1. ordered Cd0.5Zn0.5S0.5Se0.5 in No. 25: HSE06@PBE calculated minimum direct band gap 1.935 eV; vs measured: Cd0.5Zn0.5S0.5Se0.5 (wurtzite, P63mc): band gap 2.43 eV (film, 300 K, optical transmission)